orthorhombic NbRuPtCu (Pmmm) | AM05 | DOS near E_F (about ±0.2 eV): 0.248 states/eV per atom | average v_F: 4.902 10⁵ m/s
hexagonal Ti6Ge2Si (P-62m) | optPBE-vdW | DOS near E_F (about ±0.2 eV): 0.614 states/eV per atom
rhombohedral YGaH6 (R-3m), +1% biaxial strain in the (0001) plane | r2SCAN | DOS near E_F (about ±0.2 eV): 0.066 states/eV per atom | total energy per atom referenced to zero strain: 0.921 meV per atom | mean biaxial stress (tension positive): 1.690 GPa
trigonal Mo2Al (P-3m1) | r2SCAN | DOS near E_F (about ±0.2 eV): 0.464 states/eV per atom | average v_F: 6.215 10⁵ m/s | direction-averaged Drude plasma frequency: 5.954 eV | ω_p (basal plane): 6.290 eV | Drude plasma frequency for light polarized along c: 5.216 eV | direction-averaged ρλ: 9.891 10⁻¹⁶ Ω m²
hexagonal ScNb3Zr2 (P-62m) | r2SCAN+SOC | DOS near E_F (about ±0.2 eV): 1.180 states/eV per atom
body-centered cubic Li, -1.2% uniaxial strain along [001] | PBEsol | DOS near E_F (about ±0.2 eV): 0.482 states/eV per atom | average v_F: 8.363 10⁵ m/s | direction-averaged Drude plasma frequency: 6.716 eV | ω_p (basal plane): 6.708 eV | Drude plasma frequency for light polarized along c: 6.730 eV | direction-averaged ρλ: 9.420 10⁻¹⁶ Ω m²; vs measured: unstrained Li (Im-3m): plasma energy = 6.4 eV (by fitting optical data), plasma energy = 6.4 eV (Drude fit to optical data)
tetragonal BaIr2Sb2 (I4/mmm) | HSE06 | DOS near E_F (about ±0.2 eV): 0.424 states/eV per atom | isotropic shear modulus μ (Hill approximation): 38.50 GPa | E_Hill: 98.78 GPa | c11: 158.3 GPa | c12: 60.85 GPa | c13: 52.14 GPa
rhombohedral Sc2IrNi3 (R-3m) | HISS | DOS near E_F (about ±0.2 eV): 0.503 states/eV per atom
orthorhombic HfGe2 (Cmcm) | r2SCAN+SOC | DOS near E_F (about ±0.2 eV): 0.261 states/eV per atom
orthorhombic BaVN3 (Cmcm) | r2SCAN | DOS near E_F (about ±0.2 eV): 0.148 states/eV per atom
Ti2FeIr2PtAl2 (P-4m2) | HSE06 | DOS near E_F (about ±0.2 eV): 0.191 states/eV per atom | spin polarization near the Fermi level: 40.80 % | isotropic shear modulus μ (Hill approximation): 106.9 GPa | E_Hill: 262.2 GPa | c11: 240.8 GPa | c12: 53.51 GPa
CdSc2ZrO (P4/mmm) | r2SCAN | DOS near E_F (about ±0.2 eV): 0.532 states/eV per atom | direction-averaged Drude plasma frequency: 3.531 eV | ω_p (basal plane): 3.260 eV | Drude plasma frequency for light polarized along c: 4.019 eV | direction-averaged ρλ: 16.22 10⁻¹⁶ Ω m² | basal-plane ρλ: 18.15 10⁻¹⁶ Ω m²